First-principles data

crystal, symmetry, case, functional, cell volume per atom [Å3/atom], lab value
ordered Zr2Al0.5Ga0.5, #97, -, PBEsol, 20.0, -
Nb2Ru, #123, -, HISS, 16.3, -
K2BeGeCl6, #146, -, HSE06, 33.0, -
sphalerite (zinc sulfide), -, under biaxial strain of +0.8% in the (110) plane, PET-MAD-S 1.6 (machine-learned potential), 19.8, unstrained ZnS (F-43m): volume 19.78 Å³/atom (diffraction)
chalcopyrite copper gallium telluride, -, uniaxial strain ε = +1.5% along [001], PBEsol, 26.9, -
Sr2AuBiO6, #12, under biaxial strain of +1.6% in the (010) plane, PBEsol, 15.2, -
Cs2LiGaCl6, #164, -, PBEsol, 26.7, -
B4N3As, #156, under biaxial strain of +2.4% in the (0001) plane, BLYP, 8.4, -
WIn2AsO8, #65, -, HSE06, 11.6, -
ordered Al0.5Ga0.5N, #160, under biaxial strain of -0.8% in the (0001) plane, LDA, 10.6, -
beryllium oxide, #176, -, LDA, 8.0, BeO (P63mc): volume 6.90 Å³/atom (diffraction)
LaAu5F8, I-4m2, -, PET-MAD-S 1.6 (machine-learned potential), 18.2, -
CaPd2AsP3, Imm2, -, PET-MAD-S 1.6 (machine-learned potential), 19.9, -
Ca3NbO4, #13, -, HSE06, 12.6, -
NaInSnF6, #149, under biaxial strain of +1% in the (0001) plane, HSE06, 19.2, -
spinel magnesium indium selenide, -, -, r2SCAN, 26.0, -
cadmium diarsenide, #164, -, MACE-MPA-0 (machine-learned potential), 23.3, -
Ti2Hg, #139, -, r2SCAN+SOC, 17.9, -
ZrSnSe4, #10, -, r2SCAN+D3(BJ)-ATM, 26.7, -
La2Co2I, #187, -, r2SCAN, 25.4, -
ordered Si0.5Ge0.125Sn0.375, #35, under biaxial strain of +4.5% in the (001) plane, LDA, 25.6, -
V2Pd, #227, -, SCAN+rVV10, 13.4, -
Ga3BAs4, #160, -, PBEsol, 20.3, -
TiRuFeGe, #216, uniaxial strain ε = +3% along [001], PET-OMat-S (machine-learned potential), 13.4, -
AgSnSb, #216, uniaxial strain ε = +1.5% along [001], PBEsol, 25.5, -
ordered Al0.25In0.75P, #221, -, PET-OMat-S (machine-learned potential), 19.9, -
stannane, #15, under 1 GPa, r2SCAN+D3(BJ)-ATM, 13.1, -
ZrVW, Imma, -, r2SCAN, 17.4, -
AgZnInSe3, #1, -, PET-MAD-S 1.6 (machine-learned potential), 26.1, -
MgGeP2, I-42d, +1% biaxial strain in the (100) plane, LDA, 21.7, -
NaIr3B, #191, -, PBEsol, 14.0, -
Li3ClI2, #44, under biaxial strain of -1.5% in the (001) plane, PBEsol, 27.2, -